[LDA] cubic Hf2RuAu in Fm-3m, no. 225 (remark: without LO-TO splitting): highest phonon wavenumber at q = 0 (without LO–TO splitting) = 139 cm-1
[r2SCAN+D3(BJ)] β-arsenic tritelluride in R-3m, no. 166, under biaxial strain of -0.8% in the (0001) plane (remark: without LO-TO splitting): highest phonon wavenumber at q = 0 (without LO–TO splitting) = 211 cm-1; vs lab value: unstrained As2Te3 (R-3m): highest zone-centre phonon = 198.3 cm⁻¹ (powder, 295 K, Raman scattering)